Computed values

bcc V
functional: EAM (force field)
mean atomic volume: 13.9 Å3/atom
experiment: volume 13.85 Å³/atom (diffraction)

monoclinic C10H8I2N2Pt [C2/c, #15]
functional: PET-MAD-S 1.6+D3(BJ) (machine-learned potential)
mean atomic volume: 12.7 Å3/atom
experiment: volume 13.24 Å³/atom (295 K, diffraction)

trigonal Mo2VSn2Se10 [P-3m1, #164]
functional: rVV10
mean atomic volume: 23.5 Å3/atom

hexagonal close-packed Ar, at 2 GPa
functional: LDA
mean atomic volume: 25.3 Å3/atom

rhombohedral ZnRu4Mo3 [R-3m, #166]
functional: N12
mean atomic volume: 14.3 Å3/atom

WMo2S2Se4 [Cm], -2.4% biaxial strain in the (001) plane
functional: HSE06+D3
mean atomic volume: 18.8 Å3/atom

cubic SnAg4Eu [F-43m, #216]
functional: r²SCAN
mean atomic volume: 21.0 Å3/atom

monoclinic SnPb2STeSe [Cm, #8]
functional: PBEsol
mean atomic volume: 28.4 Å3/atom

Ta4Pt5 [I4/mmm]
functional: PBEsol
mean atomic volume: 16.0 Å3/atom

LaO2 [I41/amd]
functional: PBEsol
mean atomic volume: 20.1 Å3/atom

BaMn4InO7 [F-43m]
functional: MACE-MPA-0 (machine-learned potential)
mean atomic volume: 15.2 Å3/atom

triclinic C4H6N2O4 [P-1, #2]
functional: rVV10
mean atomic volume: 8.8 Å3/atom
experiment: volume 9.08 Å³/atom (150 K, diffraction)

trigonal MoVSnS6 [P3m1, #156], at 1 GPa
functional: rev-vdW-DF2
mean atomic volume: 18.7 Å3/atom

hexagonal AlPd2Y [P6_3/mmc, #194], (0001) in-plane biaxial strain of +1%
functional: r²SCAN
mean atomic volume: 18.9 Å3/atom

tetragonal Ga5N4P [I-4m2, #119], (001) in-plane biaxial strain of -0.5%
functional: SG4
mean atomic volume: 12.7 Å3/atom

rhombohedral Ni3Nb [R-3m, #166]
functional: SOGGA11
mean atomic volume: 13.0 Å3/atom
experiment: Ni3Nb (Pmmn): volume 12.32 Å³/atom (diffraction)